DFT results

Crystal, Space group, System, experimental value, Functional, Remark, Volume [Å³/atom]
alpha-Ti, P63/mmc, -, volume = 17.66 Å³/atom (diffraction), optB86b-vdW, -, 17
Mg₄LaY, #216, -, -, WC, -, 26
Zr₂Ta₂SiGe, #74, under biaxial strain of +2% in the (001) plane, -, PET-OMAD-S (machine-learned potential), -, 19
HfRuRhIn, #216, -, -, SG4, -, 16
Cs2Li3At5, C2/m, +2.4% biaxial strain in the (100) plane, -, HSE, -, 44
MoZnAl₂, #119, -, -, optPBE-vdW, -, 15
NaIrS2, R-3m, -, -, LC-ωPBE, -, 20
Ti2TaGe3, P2/m, -, -, MACE-MPA-0 (machine-learned potential), -, 16
NaTlSe₂, #187, -, -, SCAN, -, 29
AlGa₃S₂Se₄, #8, -, -, PET-MAD-S 1.6 (machine-learned potential), -, 27
Cr3Si-type Nb₃Sb, -, at 4 gigapascals, Nb3Sb (Pm-3n) at ambient pressure: volume = 18.24 Å³/atom (diffraction), PET-OMAD-S (machine-learned potential), -, 18
NbRh₂Hg, #139, -, -, r²SCAN, -, 16
Mo₄Ir₃Pt, #35, -, -, GGA-PBEsol, -, 15
Au₂NiAg₃In₂, #21, -, -, GGA-PBEsol, -, 17
CsTlI₂, #160, -, -, r²SCAN, -, 51
Ba₂HgAuAs₂, #187, -, -, vdW-DF-C09, doubtful: it relaxed to a cell whose proportions differ from the given one's by over 8%, 28
Ba₁₀CaLa, #139, -, -, GGA-PBEsol, -, 54
PtTiCuAl, #131, -, -, optPBE-vdW, -, 15
BaTiSe₃, #99, -, -, GGA-PBEsol, -, 25
MoRh₂, #194, -, -, N12, -, 14
LaCuNiP₂, #119, -, -, r²SCAN, -, 16
CaSn₂Te₃, #164, -, -, DFT-LDA, -, 31
Mo₅As₂P₃, #187, -, -, DFT-LDA, -, 15
LaRh₂In₃, #191, -, -, GGA-PBEsol, -, 21